First-principles data

Na2Ti2As2O [I4/mmm] was studied in HSE, where its ΔHf equals -1.37 eV atom⁻¹. Sc5Ga3 [P63/mcm] was studied in BEEF-vdW, with its ensemble's spread, where its ΔHf equals -0.50 eV atom⁻¹. In experiments on it, the formation enthalpy is -0.6156 eV/atom (powder, 298 K, direct synthesis calorimetry). Tl4Ta2S11 [P-1] was studied in MS2, where its ΔHf equals -0.58 eV atom⁻¹. Within vdW-DF2, Rb4Ge(P2S6)2 [C2/c] is found to have a ΔHf of -0.73 eV atom⁻¹. LaRh [Cmcm] was studied in PET-OMATPES (a learned potential that was trained on r²SCAN), at its own relaxed structure and not DFT's, where its ΔHf equals -0.79 eV atom⁻¹. Measurements on it find a formation enthalpy of -113 kJ/mol (298 K, high temperature calorimetry). rock-salt yttrium antimonide was studied in r²SCAN0, where its ΔHf equals -1.52 eV atom⁻¹. Measurements on it find a formation enthalpy of -50 kcal/mol (NaCl type). OsGe2 [C2/m] was studied in r²SCAN+D3, where its ΔHf equals -0.09 eV atom⁻¹. Within rev-vdW-DF2, trinickel silicide [Pm-3m] is found to have a ΔHf of -0.45 eV atom⁻¹. As measured, Ni3Si (Pm-3m) has a formation enthalpy of -149 kJ/mol (298 K). Within PET-OMATPES (a learned potential that was trained on r²SCAN), at its own relaxed structure and not DFT's, Heusler Co2TiAl [Fm-3m] is found to have a ΔHf of -0.62 eV atom⁻¹. Measurements on it find a formation enthalpy of -220 kJ/mol (powder, 298 K, high-temperature direct synthesis calorimetry). kagome Fe3Sn2 was studied in r²SCAN, where its ΔHf equals 0.07 eV atom⁻¹. Within BEEF-vdW, with its ensemble's spread, CoBr2 [P-3m1] is found to have a ΔHf of -0.36 eV atom⁻¹. In the lab, it shows a formation enthalpy of -220.9 kJ/mol (C6, 298 K). Within r²SCAN+D4, PbBi2S4 [Pnma] is found to have a ΔHf of -0.52 eV atom⁻¹. Within r²SCAN+D3, KSi2P3 [C2/c] is found to have a ΔHf of -0.45 eV atom⁻¹. Within BLYP, NbS2Cl2 [C2/m] (remark: it relaxed far from the starting structure) is found to have a ΔHf of -1.05 eV atom⁻¹. Within r²SCAN, hexagonal tungsten carbide is found to have a ΔHf of -0.17 eV atom⁻¹. Experimentally, WC (P-6m2) has a formation enthalpy of -9.1 kcal/mol, or -0.197 eV/atom (hexagonal). Within vdW-DF3-opt2, indium niobate [P2/c] is found to have a ΔHf of -2.43 eV atom⁻¹. Within r²SCAN, stannite copper cobalt tin sulfide is found to have a ΔHf of -0.47 eV atom⁻¹. Within BLYP, cerium monosilicide [Pnma] is found to have a ΔHf of -0.56 eV atom⁻¹. niobium pentabromide [P-1] was studied in optB88-vdW, where its ΔHf equals -0.91 eV atom⁻¹. As measured, NbBr5 (monoclinic) has a formation enthalpy of -556 kJ/mol (298 K). Pb7O4(BO3)Br3 [C2/c] was studied in revPBE (remark: it relaxed far from the starting structure), where its ΔHf equals -1.24 eV atom⁻¹. Within r²SCAN+D4, lithium perchlorate [Pnma] is found to have a ΔHf of -0.69 eV atom⁻¹. In the lab, it shows a formation enthalpy of -380.7 kJ/mol (298 K). C14 LaOs2 was studied in HSE, where its ΔHf equals 0.00 eV atom⁻¹. monoclinic Cu6Sn5 was studied in vdW-DF2, where its ΔHf equals 0.09 eV atom⁻¹. Experimentally, it has a formation enthalpy of -0.07293 eV/atom (η', 298 K). B1 potassium hydride was studied in optB86b-vdW, where its ΔHf equals -0.30 eV atom⁻¹. Measurements on it find a formation enthalpy of -57.9 kJ/mol (NaCl type, 298 K). Within HSE06+D3, antifluorite beryllium carbide is found to have a ΔHf of -0.32 eV atom⁻¹. In experiments on Be2C (Fm-3m), the formation enthalpy is -117.2 kJ/mol (298 K). In2BP3O12 [P63/m] was studied in PBE0, where its ΔHf equals -2.23 eV atom⁻¹. 9R-barium ruthenate was studied in HSE, where its ΔHf equals -1.87 eV atom⁻¹. Within r²SCAN+rVV10, tetragonal dimanganese antimonide [P4/nmm] is found to have a ΔHf of -0.18 eV atom⁻¹. Measurements on it find a formation enthalpy of -7.8 kcal/mol (298 K). Within HSE06+D3, calcium hydroxide [P-3m1] is found to have a ΔHf of -2.01 eV atom⁻¹. Experimentally, Ca(OH)2 (P-3m1) has a formation enthalpy of -986.1 kJ/mol (298.15 K, assessed experimental reference value). Within r²SCAN+D3, Ga2SnGeS6 [Fdd2] is found to have a ΔHf of -0.59 eV atom⁻¹. alpha-cesium chloride [Pm-3m] was studied in GGA-PBE, where its ΔHf equals -1.96 eV atom⁻¹. Experimentally, CsCl (Pm-3m) has a formation enthalpy of -443 kJ/mol (CsCl type). alpha-iron orthosilicate was studied in r²SCAN, where its ΔHf equals -2.02 eV atom⁻¹. When it is measured, the formation enthalpy is -1479.9 kJ/mol (fayalite, 298 K).